Simulation summary

r²SCAN run on monoclinic intermetallic MnGa6 (space group P2_1/m) finished: formation energy = 0.00 eV per atom
r2SCAN+rVV10 run on cubic GeAs4Se8 (space group F-43m) finished: bulk modulus = 40 GPa
HSE06 run on tetragonal ordered CdGe0.5Si0.5P2 (space group I-4) finished: computed band gap = 2.08 eV
r²SCAN run on tetragonal zirconium tungsten nitride (ZrWN2) (space group P4/mmm) finished: formation energy = -0.84 eV per atom
r²SCAN run on SrCa2Ti2O7 (space group I4/mmm) finished: density = 4.25 g/cm³, energy above competing phases = 21 meV/atom, cohesive energy = 6.33 eV/atom
r²SCAN run on rhombohedral cesium platinum sulfide (CsPt2S3) (space group R-3m), (0001)-oriented surface finished: surface energy = 0.13 J/m²
r2SCAN+U run on monoclinic magnesium manganese oxide (Mg2Mn3O8) (space group C2/m) finished: density = 4.31 g/cm³, energy above competing phases = 6 meV/atom
r²SCAN run on hexagonal Bi2Si3O9 (space group P6_3/m) finished: volume = 13.8 Å³ per atom
r²SCAN run on tetragonal yttrium bismuth oxide (Y2BiO2) (space group I4/mmm) finished: net magnetic moment = 0.00 μB per atom
r²SCAN run on Heusler SnMnCo2 finished: shear modulus = 92 GPa, Young's modulus = 235 GPa
r²SCAN run on monoclinic sodium cyanate (space group Cm) finished: net magnetic moment = 0.00 μB per atom
r2SCAN+rVV10 run on rhombohedral AlScCO (space group R-3m) finished: density = 3.59 g/cm³, energy above competing phases = 15 meV/atom, cohesive energy = 6.58 eV/atom
r²SCAN run on monoclinic Ca3Si2As4 (space group P2_1/c) finished: shear modulus = 39 GPa, Young's modulus = 95 GPa
r²SCAN run on ZrVF6 (space group Fm-3m) finished: density = 3.16 g/cm³, energy above competing phases = 0 meV/atom, cohesive energy = 5.61 eV/atom
r2SCAN+U+rVV10 run on V3BO6 (space group Pnma) finished: computed band gap = 0.61 eV
the relaxation of a second structure type (r2SCAN+rVV10) run on zinc-blende indium bismuthide finished: computed change of the functional's gap to the rock-salt form = 0.00 eV, change of volume to the rock-salt form = -20.5 %
r2SCAN+rVV10 run on Zn2Sn2As3P (space group C2), (11-1) surface finished: surface energy = 0.83 J/m²
r²SCAN run on orthorhombic molybdenum manganese boride (MoMn2B4) (space group Immm) finished: largest atomic moment = 2.21 μB, magnetisation = 0.83 T, size of the spin polarisation at Fermi level = 23 %, lead of parallel spins over the best other order = 13.3 meV per magnetic atom
r²SCAN run on Mg9Si5 (space group P63/m), (20-23) surface finished: surface energy = 0.92 J/m²
DD-RSH-CAM run on triclinic magnesium metasilicate (space group P-1) finished: computed excess of the least direct gap over the band gap by DD-RSH-CAM = 0.04 eV
PBEsol run on Rh4Zn3As (space group P4/mmm) finished: bulk modulus = 205 GPa
derived from ABINIT (r2SCAN) and from the RPA on formation and cohesion (on r2SCAN's orbitals) run on zinc-blende mercury selenide finished: excess of the RPA's formation energy over the functional's = 0.017 eV per atom
r²SCAN run on orthorhombic intermetallic ZrFe6Ga6(011) slab (space group Immm) finished: work function = 4.22 eV
r2SCAN+rVV10 run on corundum-type indium oxide finished: net magnetic moment = 0.00 μB per atom
r²SCAN run on LaCo2H6 (space group Cmmm) finished: shear modulus = 60 GPa, Young's modulus = 148 GPa
r²SCAN run on orthorhombic intermetallic BaNiZn2(010) slab (space group Cmcm), spin polarisation off finished: surface energy = 0.60 J/m²
HSE06 run on gadolinium aluminate perovskite finished: computed band gap = 6.83 eV [experiment: optical gap = 7.08 eV (host exciton energy)]
r²SCAN run on orthorhombic strontium hydroxyfluoride (space group Pmn2_1) finished: shear modulus = 21 GPa, Young's modulus = 55 GPa
r²SCAN run on Ca6N3I2F (space group P-3m1) finished: density = 3.81 g/cm³, energy above competing phases = 26 meV/atom, cohesive energy = 4.17 eV/atom
r²SCAN run on double perovskite bismuth nickel manganese oxide (space group P2_1/c) finished: shear modulus = 67 GPa, Young's modulus = 176 GPa
r²SCAN run on ThMg2Si2 (space group P-3m1) finished: shear modulus = 53 GPa, Young's modulus = 127 GPa
HSE06 run on cubic strontium gold antimonide (Sr2AuSb) (space group Fm-3m) finished: computed band gap = 0.83 eV